First-principles data

Formula, Symmetry, System, Method, Remark, Volume [Å³/atom], experiment
rubidium graphite, Fddd, -1.5% uniaxial deformation along [010], r2SCAN, -, 13.2, -
Ti₅V₂Ag₂₁, P3̄m1, -, PBE, -, 17.8, -
Mn3Ag2Cu5, P4/mmm, -, PBEsol, -, 13.1, -
orthorhombic barium titanate, -, +4.5% uniaxial deformation along [100], MACE-MPA-0 (machine-learned potential), -, 13.6, unstrained BaTiO3 (Amm2): volume = 12.87 Å³/atom (diffraction)
α-tungsten trioxide, P4/nmm, -, r2SCAN, -, 14.0, volume = 13.83 Å³/atom (diffraction)
Pd4SiGe3, Pm, at 5 GPa, PET-MAD-S 1.6 (machine-learned potential), -, 15.3, -
NiCo₅Pd₂, P3m1, (0001)-plane biaxial strain: +3%, EAM (force field), -, 12.6, -
Ge₅SnSiC₅, Pm, -0.5% uniaxial deformation along [010], MACE-MPA-0 (machine-learned potential), -, 14.5, -
MnFeNi₆, P4/mmm, -, PBE, -, 11.3, -
Lu₂PdGa₈, P4/mmm, -, PET-OMat-S (machine-learned potential), -, 18.7, -
Ti₂P₄S, P6̄m2, -, PET-OMAD-S (machine-learned potential), -, 20.9, -
Ba2Pd4PAs3, P4mm, -, PBE, -, 22.4, -
ScGe2TaO8, I-4, -, PBE, -, 10.3, -
ilmenite cadmium metastannate, -, -, PBEsol, -, 12.9, -
AgInAsI, R3m, (112̄0)-plane biaxial strain: -3%, LDA, -, 28.9, -
CoAg, R-3m, -, EAM (force field), -, 14.3, -
ordered Ge₀.₇₅Si₁.₂₅C, Pm, -, PBE, -, 13.8, -
lithium hydrosulfide, Pmc2₁, -3% uniaxial deformation along [010], MACE-MPA-0 (machine-learned potential), -, 15.7, unstrained LiHS (Pmc21): volume = 15.81 Å³/atom (diffraction)
Ga₆PAs₅, P3m1, (101̄0)-plane biaxial strain: -2.4%, r2SCAN, -, 21.5, -
Cu₄In₃GaO₈, P2/m, -, MACE-MPA-0 (machine-learned potential), -, 13.6, -
ZrSeTe, P-6m2, -1% uniaxial strain along [11-20], PBE+D3(BJ), -, 26.6, -
wurtzite CdSe, P63mc, -, LDA, -, 27.3, volume = 28.05 Å³/atom (diffraction)
Cd2BiCl, R3m, -, PBE+D3(BJ), -, 34.8, -
ordered Al₀.₈₇₅In₀.₁₂₅N, Cmmm, -, PBE, -, 9.1, -
InPbSi, P6₃/mmc, -, PBEsol, -, 23.7, -
Pt₃Zn₃Sn₂, Pm, -, BLYP, doubtful: it relaxed to a cell whose proportions differ from the given one's by over 8%, 19.3, -
ordered Sn₀.₁₂₅Ge₀.₆₂₅Si₀.₂₅, R3m, under 1.5 GPa, PET-OMat-S (machine-learned potential), -, 23.9, -
TiSiCSn, Pmm2, -, vdW-DF-cx, -, 17.4, -
ordered Hf₀.₇₅Zr₀.₂₅O₂, P4̄m2, (110)-plane biaxial strain: +1%, PBE, -, 11.5, -
NbMo, Pm3̄m, -, PBEsol, -, 16.3, -
Ca₂MgH₄Bi₂O₁₀, P1̄, -, MACE-MPA-0 (machine-learned potential), -, 13.1, -
Mg3ZnO4, C2/m, -, PET-OMAD-S+D3(BJ) (machine-learned potential), -, 9.2, -